{"formula": "SrYIn4", "sg": "I-4m2, No. 119", "xc": "r2SCAN meta-GGA", "average volume per atom [A^3/atom]": 29.6}
{"formula": "AlGa3NAs3", "sg": "Pm, No. 6", "xc": "MACE-MPA-0 (machine-learned potential)", "average volume per atom [A^3/atom]": 20.1}
{"formula": "Sc2GaN3", "sg": "C2/c", "xc": "DFT-LDA", "average volume per atom [A^3/atom]": 10.5}
{"formula": "KSrRhF6", "sg": "P312, No. 149", "xc": "GGA-PBEsol", "average volume per atom [A^3/atom]": 16.4}
{"formula": "TaAu", "sg": "Cmme, No. 67", "case": "under 20 GPa pressure", "xc": "SCAN+rVV10", "average volume per atom [A^3/atom]": 15.7}
{"formula": "silicon disulfide", "sg": "Pnnm, No. 58", "xc": "PET-MAD-S 1.6 (machine-learned potential)", "average volume per atom [A^3/atom]": 17.4, "measured": "SiS2 (I-42d): volume = 21.34 Å³/atom (diffraction)"}
{"formula": "iron monoaluminide", "sg": "Imma, No. 74", "case": "under 4 GPa pressure", "xc": "GGA-PBEsol", "average volume per atom [A^3/atom]": 11.4, "measured": "FeAl (Pm-3m) at ambient pressure: volume = 12.32 Å³/atom (diffraction)"}
{"formula": "La2TlTe", "sg": "Cmcm, No. 63", "xc": "GGA-PBEsol", "average volume per atom [A^3/atom]": 32.4}
{"formula": "CuPt", "sg": "P4/nmm, No. 129", "xc": "HSE06 hybrid DFT", "average volume per atom [A^3/atom]": 13.5}
{"formula": "TaSnSe2", "sg": "P-6m2, No. 187", "case": "under uniaxial strain of -2.25% in the [1-100] direction", "xc": "rev-vdW-DF2", "average volume per atom [A^3/atom]": 23.8}
{"formula": "SnSi5", "sg": "P2/m, No. 10", "xc": "PET-OMAD-S (machine-learned potential)", "average volume per atom [A^3/atom]": 22.0}
{"formula": "MgAl2GeO6", "sg": "R3", "xc": "SevenNet-l3i5 (machine-learned potential)", "average volume per atom [A^3/atom]": 9.3}